Calculated properties

delafossite CuAlO2 [#166] by HSE06 → calculated minimum vertical band gap 3.998 eV
β-Y2Si2O7 [C2/m], +1% uniaxial strain along [010] by PBE0@PBE → calculated minimum vertical band gap 7.318 eV
ordered PbS0.25Se0.5Te0.25 [#12], uniaxial [010] strain of +2%, laterally clamped by HSE06 → calculated minimum vertical band gap 0.870 eV
ordered Al0.5In0.5N [#187] by LDA (remark: doubtful: the gap is so narrow that the bands may be crossed or inverted) → calculated minimum vertical band gap 0.054 eV; vs experimental value: Al0.5In0.5N (alloy, wurtzite, P63mc): optical gap 2.56 eV (film, sputtered on sapphire, degenerate n-type 10^20-10^21 cm-3, Burstein-Moss shifted)
lanthanum tantalum oxide (LaTaO4) [#115], cell parameters taken from YTaO4 by HSE06 → calculated minimum vertical band gap 3.428 eV
ordered Na0.5Li0.5NbO3 [#146] by HSE06@PBE → calculated minimum vertical band gap 5.097 eV
B2S2Te [#109], pressure: 4.5 GPa by mBJ → calculated minimum vertical band gap 2.523 eV
ordered AlSe0.5S0.5 [#31], -1% uniaxial strain parallel to [001] by HSE06@PBE → calculated minimum vertical band gap 2.421 eV
stannite-type Cu2ZnSiS4 by LDA → calculated minimum vertical band gap 1.322 eV; vs experimental value: Cu2ZnSiS4 (wurtz-stannite, Pmn21): smallest direct gap 3.39 eV (single crystal, E perpendicular to c, extrapolated to 0 K, piezoreflectance)
ordered Ga0.5Al0.5As [#156] by HSE06@PBE → calculated minimum vertical band gap 1.488 eV
SnSi5C6 [#8], ε_biax = -2.4% in the (001) plane by LAK → calculated minimum vertical band gap 3.329 eV
Sb2Se2Te [#160], ε_biax = +1.5% in the (0001) plane by PBE0 (remark: doubtful: the step to a band edge, which was taken from another method's bands, may not hold here) → calculated minimum vertical band gap 0.568 eV
wurtzite GeC [P63mc] by GW (G0W0@PBEsol) → calculated minimum vertical band gap 3.712 eV
tetragonal BiOI [#129] by r²SCAN → calculated minimum vertical band gap 2.185 eV; vs experimental value: smallest direct gap 1.94 eV (298 K, optical absorption)
nordenskiöldine (CaB2SnO6) by HSE06@PBE → calculated minimum vertical band gap 5.892 eV
calcium zirconium oxide (CaZrO3) [#99], cell parameters taken from PbZrO3 by GGA-PBE → calculated minimum vertical band gap 3.571 eV
ordered Ge0.5Si0.5O2 [#216] by B3LYP → calculated minimum vertical band gap 6.293 eV
Hf5SiN8 [#166], pressure: 5 GPa by HSE06@PBE → calculated minimum vertical band gap 2.435 eV
monoclinic NaOH, +0.8% uniaxial strain parallel to [001] by LDA → calculated minimum vertical band gap 2.579 eV
SnGeSiS6 [#9], pressure: 3 GPa by PBE0@PBE → calculated minimum vertical band gap 3.416 eV
lead oxide (PbO) [#31], ε_biax = +0.8% in the (010) plane by LDA → calculated minimum vertical band gap 1.763 eV; vs experimental value: unstrained PbO (P4/nmm): smallest direct gap 2.84 eV (300 K, optical absorption)
ordered CsBaCl1.5Br1.5 [#25], cell parameters taken from Cs2Pb2Cl3Br3 by r²SCAN → calculated minimum vertical band gap 4.899 eV
ordered InP0.8As0.2 [#160], sheared by +6.75% between the [0001] and [1-100] axes by GGA-PBEsol → calculated minimum vertical band gap 0.171 eV
lanthanum bismuth aluminum oxide (LaBiAl2O6) [#123] by GGA-PBE → calculated minimum vertical band gap 3.129 eV